TlTiS2 (#194) by r2SCAN → spin polarisation of the current, negative for the minority spin 0.00 %, lowest plasma frequency of any direction 1.52 eV, highest plasma frequency of any direction 4.66 eV, resistivity times mean free path 15.8 10⁻¹⁶ Ω m², resistivity times mean free path, along the best axis 11.2 10⁻¹⁶ Ω m², resistivity times mean free path, along the worst axis 88.1 10⁻¹⁶ Ω m²
Sr3MoO6 (#14) by r2SCAN → lattice thermal conductivity along a at 300 K by the Boltzmann equation in r2SCAN 1.56 W/(m K), lattice thermal conductivity along b at 300 K by the Boltzmann equation in r2SCAN 1.52 W/(m K), lattice thermal conductivity along c at 300 K by the Boltzmann equation in r2SCAN 1.66 W/(m K), free path beyond which half of the heat is carried at 300 K by the Boltzmann equation in r2SCAN 10.5 nm, mean lattice thermal conductivity with one isotope of each element at 300 K by the Boltzmann equation in r2SCAN 1.62 W/(m K), share of the heat-carrying phonons' scattering that is by four-phonon collisions at 300 K by the Boltzmann equation in r2SCAN 20.0 %
NaLi2In3Se3S3 (#8) by r2SCAN+rVV10 → shear modulus 33 GPa, Young's modulus 80 GPa
TlYTe2 (R-3m) by r2SCAN+rVV10 → density 6.65 g/cm³, energy above competing phases -54 meV/atom, cohesive energy 4.15 eV/atom; vs experimental value: density 6.49 g/cm³ (α-NaFeO2 type, X-ray density)
PdPtS2 (#84) by r2SCAN → density 8.79 g/cm³, energy above competing phases 15 meV/atom, cohesive energy 4.41 eV/atom
Lu3YO6 (#206) by r2SCAN → calculated band gap 4.3 eV
CsAlSb4 (#62) by r2SCAN+rVV10 → bulk modulus 26 GPa
InRhTeO6 (P42nm) by HSE06 → net magnetic moment 0.0 μB/atom
Lu2Ge3O9 (#198) by r2SCANh → volume 15 Å³/atom
ThRu4As10P2 (Pmmm) by HSE06 → calculated least direct gap 0.88 eV
AgInGa (#69) by r2SCAN → density 7.95 g/cm³, energy above competing phases 99 meV/atom, cohesive energy 2.64 eV/atom, states at Fermi level 0.38 per eV per atom
hexagonal CdTe by HSE06 → calculated least direct gap 1.55 eV; vs experimental value: CdTe (P63mc): band gap 1.47 eV (film, UV-Vis absorption)
Bi2NiMnO6 (C2/c) by r2SCAN+U, averaged at 300 K → mean hole mass 2.22 mₑ
ErHf3Ru4 (Im-3m) by r2SCAN → volume 17 Å³/atom
CuC2N3 (#63), (110) facet by r2SCAN+rVV10 → surface energy 0.2 J/m2
RuWO4 (#18), gap: G0W0, wavelength: 365, period: 100, width: 30, height: 150 by r2SCAN+U with the gap of G0W0@r2SCAN, with independent particles → film's refractive index n at 365 nm 2.77, film's extinction coefficient k at 365 nm 1.83
Ge3SbO8 (#71) by r2SCAN → formation energy -1.6 eV/atom
LiB6C (#38) by r2SCAN with the gap of HSE06, with independent particles → highest principal long-wave refractive index 2.82, energy of the single oscillator that stands for its dispersion 5.7 eV
BaSF (#129) by r2SCAN → density 4.25 g/cm³, energy above competing phases 284 meV/atom, cohesive energy 4.60 eV/atom, states at Fermi level 0.21 per eV per atom
CuHgZnAlTe4 (I-4) by r2SCAN+rVV10 → net magnetic moment 0.0 μB/atom
RbHf6O2(CN2)3F15 (P-6m2) by r2SCANh → net magnetic moment 0.0 μB/atom
TlIn (#109) by r2SCAN, for the best-conducting or the mean polarisation → energy of the lowest plasmon for the best-conducting or the mean polarisation 10.44 eV
Na4CdP2 (#9) by r2SCAN → formation energy -0.4 eV/atom
NiPtAl2Si2 (P-4m2), (100) surface, no spin by r2SCAN → work function 4.7 eV